Computed values

Formula & Symmetry & Case & measured & Theory & Remark & Result \\
\hline
Ge3Si & Pmma & - & - & r²SCAN & - & energy of formation 0.01 eV per atom \\
Ti5O7 (titanium oxide) & C2/m & - & - & r²SCAN & - & energy of formation -3.09 eV per atom \\
HfSn2O6 (hafnium tin oxide) & P2_1/c & - & - & r2SCAN+rVV10 & - & calculated least direct gap 2.06 eV \\
CaPd3Ti4O12 (calcium palladium titanium oxide) & Im-3 & - & volume = 10.54 Å³/atom (300 K, diffraction) & r²SCAN & - & volume 10.5 Å³ per atom \\
BiCo2GaO5 (bismuth cobalt gallium oxide) & P2_1/c & - & - & r2SCAN+U+rVV10 & - & energy of formation -1.48 eV per atom \\
Fe2Mo2Ru4SbTiZn2 & I4/mmm & u: 7.6, double counting: fixed, bands: pbesol, kelvin: 600 & - & PBEsol+DMFT at 600 K with U = 7.6 eV and a fixed double counting, paramagnetic & - & paramagnet's gap by DMFT 0.0 eV; mass enhancement by DMFT 1.84; electronic heat capacity coefficient γ by DMFT, per formula unit 29.1 mJ/(mol K²); paramagnet's largest lasting local moment along one axis by DMFT 0.63 μB; largest instantaneous local moment along one axis by DMFT 1.90 μB \\
Mn2Au3Si (manganese gold silicide) & P2_1 & - & - & r²SCAN & - & energy of formation -0.21 eV per atom \\
HgZnF4 & I41/a & - & - & r²SCAN & - & energy of formation -2.08 eV per atom \\
Zn3Bi intermetallic & Pm-3m & - & - & r2SCAN+rVV10 & - & net moment 0.00 μB per atom \\
zincblende cadmium sulfide(1 1 0) slab & F-43m & - & CdS (phase not stated): ionisation energy = 6.7 eV (single crystal, (110) face, 1x1 surface) & r²SCAN & - & ionization potential 6.25 eV \\
CoFeF5 & P-1 & - & - & r2SCAN+U & - & density 3.93 g/cm³; energy above competing phases 63 meV/atom \\
NO2Ta2 & P-3 & - & - & r²SCAN & - & net moment 0.00 μB per atom \\
Mn2HfAl intermetallic & Fm-3m & (3 3 1) surface plane & - & r²SCAN & perhaps lowered by a distortion & surface energy 1.77 J/m² \\
HfNaO6RbTe & F-43m & - & - & r2SCAN+rVV10 & - & volume 12.7 Å³ per atom \\
gallium oxide (Ga2O3) & C2/m & (5 1 -3) surface plane & - & r²SCAN & perhaps lowered by a distortion & surface energy 0.59 J/m² \\
MnAs & Fm-3m & - & MnAs (NiAs type, P63/mmc): ordered moment = 3.4 μB (for Mn); MnAs (P63/mmc): saturation magnetisation = 0.842 T (298 K) & r²SCAN & - & largest atomic moment 3.99 μB; magnetisation 1.30 T; size of the spin polarisation at Fermi level 64 %; lead of parallel spins over the best other order 40 meV per magnetic atom \\
Ag3GaI4 & P21/m & - & - & r2SCAN+rVV10 & - & volume 32.9 Å³ per atom \\
LiFe4N4 & P21/m & - & - & r2SCAN+DMFT at 600 K with a fixed double counting, paramagnetic & - & paramagnet's gap by DMFT 0.0 eV; largest instantaneous local moment along one axis by DMFT 2.02 μB; paramagnet's largest lasting local moment along one axis by DMFT 0.81 μB \\
Cd3P2S2Sn & P-4m2 & - & - & r2SCAN+rVV10 & - & net moment 0.00 μB per atom \\
BiNi3O6 & Pbcm & - & - & r2SCAN+U+rVV10 & the magnetic order is undecided & net moment 0.30 μB per atom \\
AsS2(1 1 -1) slab & P2_1 & - & - & r2SCAN+rVV10 & - & surface energy 0.23 J/m² \\
Sr2LaAlO5 (strontium lanthanum aluminum oxide) & P2_1/m & spin-restricted & - & r2SCAN+U & - & calculated band gap 3.28 eV \\
YCoB2O6 & P-1 & - & - & r2SCAN+U & - & density 4.69 g/cm³; energy above competing phases 57 meV/atom \\
BaZrN2 (barium zirconium nitride) & P4/nmm & - & - & r²SCAN & - & density 5.83 g/cm³; cohesive energy 5.86 eV/atom \\
SrCu4As2 (strontium copper arsenide) & R-3m & (10-11) surface plane & - & r²SCAN & - & work function 3.78 eV \\
W4Ge3 (tungsten germanide) & I4/mmm & - & - & r²SCAN & - & energy of formation 0.25 eV per atom \\
LaY2H6 (lanthanum yttrium hydride) & Immm & - & - & r²SCAN & - & net moment 0.00 μB per atom \\
AlFeMgSbTe3 & Pc & - & - & r²SCAN & - & energy of formation -0.27 eV per atom \\
Ti8MnPd3In4 intermetallic & P4/mmm & (1 0 2) surface plane & - & r²SCAN & - & surface energy 1.49 J/m² \\
AlCrMn2Nb3Si2 & Amm2 & - & - & r²SCAN & - & bulk modulus 155 GPa \\
Mo2MnGa intermetallic & Fm-3m & - & - & GGA-PBEsol & - & largest atomic moment 1.49 μB; magnetisation 0.00 T; size of the spin polarisation at Fermi level 0.00 %; lead of parallel spins over the best other order -15 meV per magnetic atom \\
O12SbSc6 & R-3 & - & - & r²SCAN & - & energy of formation -3.31 eV per atom \\